Simulation summary

Experimentally, Be2SiO4 (R-3) has a band gap of 8.5 eV (single crystal, 300 K, estimate from VUV reflection and luminescence excitation spectra). Within hybrid DFT (HSE06), phenakite (beryllium silicate) is found to have a calculated smallest direct gap of 7.95 eV.